| crystal | space group | system | method | remark | result | measured |
|---|---|---|---|---|---|---|
| Al2AsSb | P-4m2 | neutral vacant As site, 32 atoms per supercell | RPBE | doubtful | net spin moment of the cell 0.259 μB; largest spin moment on one atom 0.008 μB | - |
| ferroelectric orthorhombic HfO2 | - | (100)-oriented surface, thickness t = 5.3 Å | PW91 | doubtful: it includes the strain energy of another functional's geometry | surface energy 1.17 J/m2 | - |
| HInO2 | Pmn21 | (100)-oriented surface, thickness t = 9.9 Å | revPBE | - | ionization energy 6.27 eV | - |
| Ga2Al3Sb5 | Cm | neutral vacant Al site (site 1 of 3), 30-atom supercell, referenced to the pure elements | DFT (LDA) | - | formation energy 2.22 eV | - |
| PbCdTe2 | R-3m | (11-20)-oriented surface, thickness t = 4.4 Å | DFT (LDA) | doubtful: it includes the strain energy of another functional's geometry | surface energy 0.28 J/m2 | - |
| BaSrAl4Ga4 | C2/m | - | PBE+D3(BJ) | - | density of states within about 0.4 eV of the Fermi level 0.313 states/eV per atom | - |
| Y3AlN4 | R-3m | substitutional O impurity at the N site (next to 6 Y), sublattice concentration 1/16 | DFT-PBEsol | - | lattice constant a 3.314 Å; lattice constant c 32.13 Å; mean distance from the doped site to its 6 nearest neighbours 2.412 Å; change in volume per atom -0.584 % | - |
| CeMo2CSi2 | Cmmm | substitutional La impurity at the Ce site, +1% biaxial strain in the (110) plane (indexed on the ordered cell), 1 in 4 | PET-OMat-S (machine-learned potential) | - | substitution energy 0.18 eV | - |
| HfPtSi | F-43m | (110)-oriented surface, thickness t = 8.6 Å | PW91 | - | ionization energy 3.79 eV | - |
| TiTa3Nb2C3 | Cm | neutral vacant C site (next to 1 Nb and 5 Ta), 27-atom supercell, referenced to the pure elements | DFT-PBEsol | - | formation energy 2.87 eV | - |
| wurtzite InAs | P63mc | (10-10)-oriented surface, thickness t = 15.1 Å | DFT (LDA) | - | computed band gap 0.25 eV | InAs (wurtzite, P63mc): band gap 0.44 eV (nanostructure, 300 K, polarized photocurrent spectroscopy) |
| Ru2Al3 | I4/mmm | substitutional Pb impurity at the Al site (next to 9 Al and 5 Ru), sublattice concentration 1/15 | DFT-PBEsol | - | lattice constant a 3.092 Å; lattice constant c 14.50 Å; mean distance from the doped site to its 14 nearest neighbours 2.855 Å; change in volume per atom 3.079 % | - |